## trigonal SnZr₂S₆ (space group P3̄m1, No. 164), -3.6% biaxial strain in the (0001) plane, other dimensions held
r²SCAN+D3(BJ) results
calculated Eg: 0.88 eV

## U3Si (space group I4/mcm), +0.8% biaxial strain in the (100) plane
PBEsol results
atomic volume: 18.6 Å³ per atom
experiment: unstrained U3Si (I4/mcm): volume = 19.77 Å³/atom (diffraction)

## monoclinic Ti₃Sr₂O₈ (space group C2/m, No. 12)
rMS-RPBEl results
photon energy at which the absorption coefficient reaches 10 μm⁻¹: 3.744 eV
optical reflectivity at a wavelength of 589 nm: 15.29 %
refractive index at 589 nm: 2.284
k (589 nm): 0.000
refractive index at 193 nm: 2.531
k (193 nm): 0.993

## LaZnPTe (space group R-3m)
rev-vdW-DF2 results
formation enthalpy: -0.88 eV per atom